Computed values

triclinic K7(P6O18)(NO3)·H2O (P1) | DFT (r2SCAN) | volume 14.7 Å^3/atom [experimental value: volume = 14.69 Å³/atom (diffraction)]
tetragonal Ca5Zn4Ge (P4/mmm) | DFT (r2SCAN) | volume 24.2 Å^3/atom
cubic HfFeIrGa (F-43m) | DFT (r2SCAN) | volume 14.7 Å^3/atom
orthorhombic Cu3NbSe2S2 (Cmm2) | DFT (r2SCAN) | volume 21.6 Å^3/atom
tetragonal CaScZrPt2 (I-4m2) | DFT (r2SCAN) | volume 22.8 Å^3/atom
post-perovskite NaCoF3 | r²SCAN+U | volume 11.4 Å^3/atom [experimental value: NaCoF3 (Pnma): volume = 11.83 Å³/atom (293 K, diffraction)]
orthorhombic CsAu2SbSe4 (I222) | r²SCAN+rVV10 | volume 32.4 Å^3/atom
monoclinic Sr6PN2I3 (C2/m) | r²SCAN+rVV10 | volume 29.0 Å^3/atom
rhombohedral Sr3MgIr8 (R3m) | DFT (r2SCAN) | volume 18.4 Å^3/atom
orthorhombic Cu5Au6As (Immm) | DFT (r2SCAN) | volume 15.2 Å^3/atom
K2DyBiS4 (P2/m) | r²SCAN+rVV10 | volume 26.1 Å^3/atom
triclinic K3AlAs2 (P-1) | r²SCAN+rVV10 | volume 30.9 Å^3/atom [experimental value: volume = 31.57 Å³/atom (diffraction)]
SrMn2C2 (I4/mmm) | DFT (r2SCAN) | volume 13.4 Å^3/atom
Na2BiInTe4 (P2/m) | r²SCAN+rVV10 | volume 31.0 Å^3/atom
tetragonal Sr2Au3Ga4Al (P-4m2) | DFT (r2SCAN) | volume 21.1 Å^3/atom
tetragonal Y2RuPt3Si4 (P-4m2) | DFT (r2SCAN) | volume 16.9 Å^3/atom
triclinic Tb6NiBr10 (P-1) | r²SCAN+rVV10 | volume 30.3 Å^3/atom
orthorhombic MoIr2Al8 (Immm) | DFT (r2SCAN) | volume 15.1 Å^3/atom
Mn6Co5Rh (Immm) | DFT (r2SCAN) | volume 11.9 Å^3/atom
monoclinic La2WMoC3 (Cm) | DFT (r2SCAN) | volume 16.5 Å^3/atom
rhombohedral Tl3Bi3ZrSe8 (R-3m) | r²SCAN+rVV10 | volume 30.3 Å^3/atom
monoclinic Cm(OH)2F (P21/m) | DFT (r2SCAN) | volume 10.6 Å^3/atom
Ni9Sn2Sb (P4/mmm) | DFT (r2SCAN) | volume 12.5 Å^3/atom
tetragonal Pd7BiP2 (I4/mmm) | DFT (r2SCAN) | volume 16.1 Å^3/atom
cubic YScAuIn (F-43m) | DFT (r2SCAN) | volume 23.0 Å^3/atom
monoclinic PbGeS3 (P21/c) | r²SCAN+rVV10 | volume 24.9 Å^3/atom
tetragonal Mg30CoSnO32 (P4/mmm) | r²SCAN+U | volume 9.6 Å^3/atom
tetragonal La2Ni2Sb (P4/mbm) | DFT (r2SCAN) | volume 22.4 Å^3/atom
Ce2SbBr2 (P-3m1) | r²SCAN+rVV10 | volume 34.0 Å^3/atom
FrAlBr4 (Pnma) | r²SCAN+rVV10 | volume 37.4 Å^3/atom
orthorhombic Ag2Nb3AsS6 (Amm2) | DFT (r2SCAN) | volume 19.2 Å^3/atom
orthorhombic Y3SbSe6 (Cmc21) | r²SCAN+rVV10 | volume 26.8 Å^3/atom